DFT results

With PBEsol, we obtain for CuCoTiSe4 (copper cobalt titanium selenide) (No. 74) an E_form of -0.60 eV atom⁻¹.
With rVV10, we obtain for a sheet of Bi5SbS2Te7 (Cm) (1 layer) a harmonic average of the effective mass of holes over crystal directions of 0.519 m_0.
With M05, we obtain for a chlorine substitutional on selenium (Cl_Se) in RbCrSe2 (rubidium chromium selenide) (No. 164) (on 1 of 18 sublattice sites) a total spin magnetic moment of the cell of 28 μ_B and a largest atomic spin magnetic moment of 3.572 μ_B.
With PBEsol+D3(BJ), we obtain for sanguite (KCuCl3) (No. 14) (remark: not the ground state; doubtful) an average volume per atom of 21.4 Å^3/atom. Experimentally, it has a volume of 24.06 Å³/atom (diffraction).
Calculations on intermetallic HfGa3 (No. 69) with AM05 yield a power reflection coefficient at 589 nm of 59.96 %, a RI at 589 nm of 5.638, an extinction coefficient at 589 nm of 3.502, a RI at 193 nm of 0.999 and an extinction coefficient at 193 nm of 2.814.
With r²SCAN+D3(BJ)-ATM, we obtain for a neutral S vacancy (site 1 of 5) in Hf4S5Se3 (P3m1) (36-atom cell, from the pure elements) a ΔEf of 4.66 eV.
Calculations on a (11-20) slab of CdHg3ZnTe5 (cadmium mercury zinc telluride) (No. 160) (t_film = 9.1 Å) with LDA yield an E_vac − E_CBM of 4.19 eV.
With PBEsol, we obtain for B1 AlN an incompressibility of 264 GPa. Experimentally, AlN (Fm-3m) has a bulk modulus of 221 GPa (rock-salt, high-pressure phase, zero-pressure value, energy-dispersive XRD).